DFT results

YPtAlGe (Cmcm), (001) in-plane biaxial strain of -3% by DFT (r2SCAN) -> electronic DOS in a window of about ±0.2 eV centered on the Fermi energy 0.409 states/eV per atom
Sc4Ru3Pd (Cmmm) by DFT (r2SCAN) -> electronic DOS in a window of about ±0.2 eV centered on the Fermi energy 0.483 states/eV per atom
VMo2S4 (C2/m) by DFT-PBEsol -> electronic DOS in a window of about ±0.2 eV centered on the Fermi energy 0.569 states/eV per atom, degree of spin polarisation around EF -11.99 %, maximum site-projected spin moment 1.112 μB
Y2ZnIn (P4/mmm) by hybrid DFT (HSE06) -> electronic DOS in a window of about ±0.2 eV centered on the Fermi energy 0.492 states/eV per atom, Fermi velocity averaged over the Fermi surface 4.780 10⁵ m/s
ZrPt2Se4Te2 (Cm) by vdW-DF-C09 -> electronic DOS in a window of about ±0.2 eV centered on the Fermi energy 0.202 states/eV per atom
NbSn2S6 (C2/m), uniaxial strain ε = -1.5% along [001] by HSE06+D3(BJ) -> electronic DOS in a window of about ±0.2 eV centered on the Fermi energy 0.116 states/eV per atom
Y4Co2InGa3 (Cm), +3% uniaxial strain along [010] by DFT (LDA) -> electronic DOS in a window of about ±0.2 eV centered on the Fermi energy 0.970 states/eV per atom
BaRuPF (P4/nmm) by DFT (r2SCAN) -> electronic DOS in a window of about ±0.2 eV centered on the Fermi energy 0.246 states/eV per atom
Ba2Pd6GaAs (R-3m), uniaxial [0001] strain of -1.5%, laterally clamped by DFT (r2SCAN) (remark: doubtful: the average over energy may be far from the value at the Fermi level itself, and can even change the other way) -> electronic DOS in a window of about ±0.2 eV centered on the Fermi energy 0.280 states/eV per atom
Zr2Zn3Al3 (Pmmm) by GAM -> electronic DOS in a window of about ±0.2 eV centered on the Fermi energy 0.312 states/eV per atom
Sb2GaP2As (I4mm) by PBEsol+D3 -> electronic DOS in a window of about ±0.2 eV centered on the Fermi energy 0.262 states/eV per atom
Ru2Cu7 (Immm) by DFT-PBEsol -> electronic DOS in a window of about ±0.2 eV centered on the Fermi energy 0.404 states/eV per atom, Voigt–Reuss–Hill shear modulus 79.54 GPa, Young's modulus (Voigt–Reuss–Hill average) 210.1 GPa, polycrystalline Poisson's ratio ν (Hill average) 0.321, polycrystalline longitudinal sound velocity 5.495 km/s, S-wave velocity of the polycrystalline material 2.821 km/s
MoTiCSi (R3m) by DFT (r2SCAN) -> electronic DOS in a window of about ±0.2 eV centered on the Fermi energy 0.736 states/eV per atom, Fermi velocity averaged over the Fermi surface 3.534 10⁵ m/s
VRh (P4/mmm) by DFT-PBEsol -> electronic DOS in a window of about ±0.2 eV centered on the Fermi energy 1.072 states/eV per atom, Fermi velocity averaged over the Fermi surface 4.458 10⁵ m/s, Voigt–Reuss–Hill shear modulus 109.5 GPa, Young's modulus (Voigt–Reuss–Hill average) 287.9 GPa, elastic stiffness c11 464.2 GPa, elastic stiffness c12 122.2 GPa
Mn2AlB2 MAB phase (Cmmm), +1.2% biaxial strain in the (001) plane by hybrid DFT (HSE06) (remark: doubtful: the run may have ended in a false, metastable or unconverged electronic or spin state) -> electronic DOS in a window of about ±0.2 eV centered on the Fermi energy 0.107 states/eV per atom, degree of spin polarisation around EF 93.60 %, maximum site-projected spin moment 0.632 μB, energy relative to the unstrained structure 4.767 meV/atom, average in-plane stress (σxx + σyy)/2 (tensile > 0) 7.099 GPa; vs expt.: unstrained Mn2AlB2 (Cmmm): ordered moment = 0.71 μB (for Mn, 1.6 K, neutron powder diffraction)
VMnFe4 (F-43m) by SCAN (remark: doubtful) -> electronic DOS in a window of about ±0.2 eV centered on the Fermi energy 0.503 states/eV per atom, degree of spin polarisation around EF -47.59 %, maximum site-projected spin moment 3.783 μB
ordered GaTe0.5S0.5 (P4/mmm), under an applied pressure of 4 GPa by rSCAN -> electronic DOS in a window of about ±0.2 eV centered on the Fermi energy 0.313 states/eV per atom, Fermi velocity averaged over the Fermi surface 9.465 10⁵ m/s
HfZrSiP (P-6m2) by DFT (LDA) -> electronic DOS in a window of about ±0.2 eV centered on the Fermi energy 0.638 states/eV per atom
ordered Sn0.5Ge0.5 (P63/mmc) by AM05 -> electronic DOS in a window of about ±0.2 eV centered on the Fermi energy 0.541 states/eV per atom, Fermi velocity averaged over the Fermi surface 9.661 10⁵ m/s
VNb (Pmm2) by DFT (LDA) -> electronic DOS in a window of about ±0.2 eV centered on the Fermi energy 1.612 states/eV per atom
wolfram (W) (I4/mmm) by DFT (r2SCAN) -> electronic DOS in a window of about ±0.2 eV centered on the Fermi energy 0.600 states/eV per atom, Fermi velocity averaged over the Fermi surface 7.716 10⁵ m/s
A15 V3Pd (Pm-3n) by r²SCAN+D3(BJ) -> electronic DOS in a window of about ±0.2 eV centered on the Fermi energy 1.492 states/eV per atom
Fe4CoSn2 (R-3m), under an applied pressure of 12 GPa by DFT-PBEsol -> electronic DOS in a window of about ±0.2 eV centered on the Fermi energy 0.570 states/eV per atom, degree of spin polarisation around EF 3.01 %, maximum site-projected spin moment 2.309 μB
iridium(VI) oxide (IrO3) (R-3c), +2% biaxial strain parallel to (11-20), zero out-of-plane strain by DFT (r2SCAN) -> electronic DOS in a window of about ±0.2 eV centered on the Fermi energy 0.497 states/eV per atom, energy relative to the unstrained structure 8.097 meV/atom, average in-plane stress (σxx + σyy)/2 (tensile > 0) 6.187 GPa
Heusler TiCo2Sn, (110) in-plane biaxial strain of +3% by DFT (LDA) -> electronic DOS in a window of about ±0.2 eV centered on the Fermi energy 0.903 states/eV per atom, Fermi velocity averaged over the Fermi surface 1.886 10⁵ m/s, degree of spin polarisation around EF -14.57 %, maximum site-projected spin moment 0.752 μB; vs expt.: unstrained TiCo2Sn (Fm-3m): ordered moment = 1.03 μB (for Co, Moment per Co)
Sc3CoAg2 (P4/mmm), +1.5% biaxial strain in the (001) plane by DFT-PBEsol -> electronic DOS in a window of about ±0.2 eV centered on the Fermi energy 0.856 states/eV per atom, degree of spin polarisation around EF -1.10 %, maximum site-projected spin moment 0.698 μB, magnetocrystalline anisotropy K per atom (K > 0 for an easy axis) 0.012 meV/atom, magnetocrystalline anisotropy energy density (positive for an easy axis) 0.108 MJ/m³, mL (most magnetic element) 0.043 μB
EuPd3B (Pm-3m) by DFT (r2SCAN) -> electronic DOS in a window of about ±0.2 eV centered on the Fermi energy 1.493 states/eV per atom, degree of spin polarisation around EF 52.16 %, elastic stiffness c11 178.8 GPa, elastic stiffness c12 108.3 GPa, elastic stiffness c44 -9.64 GPa, maximum site-projected spin moment 6.424 μB
ZnAuAlTe4 (I-4) by DFT (r2SCAN) -> electronic DOS in a window of about ±0.2 eV centered on the Fermi energy 0.781 states/eV per atom
Mg5Zn (Amm2) by BLYP -> electronic DOS in a window of about ±0.2 eV centered on the Fermi energy 0.356 states/eV per atom
CoPtNiSi3 (Pmm2), (100) in-plane biaxial strain of -1% by TPSS -> electronic DOS in a window of about ±0.2 eV centered on the Fermi energy 0.548 states/eV per atom
MgScIr4 (F-43m), in the unit cell of MgYIr4 by HSE12s -> electronic DOS in a window of about ±0.2 eV centered on the Fermi energy 0.681 states/eV per atom
WNi2Zn3 (P4/mmm) by r²SCAN+rVV10 -> electronic DOS in a window of about ±0.2 eV centered on the Fermi energy 0.420 states/eV per atom